First-principles data

Formula; Space group; System; Functional; Remark; Result; measured
Pb6SeTe5; C2/m; +2.4% biaxial strain in the (100) plane, other dimensions held; DFT-PBEsol; -; effective mass of electrons 0.13 m₀; -
CaC2-II; C2/c; -; RPBE; without LO-TO splitting; highest phonon wavenumber at q = 0 (without LO–TO splitting) 1863 cm-1; highest zone-centre phonon = 1874 cm⁻¹ (powder, Raman)
Ga2Al3P3As2; R3m; +1.5% biaxial strain in the (0001) plane, other dimensions held; PBEsol+D3; -; calculated bandgap 1.08 eV; -
CuPt-ordered Ga0.5Al0.5As; -; -4.5% uniaxial strain along [0001], other dimensions held; DFT-PBEsol; without LO-TO splitting; highest phonon wavenumber at q = 0 (without LO–TO splitting) 384 cm-1; -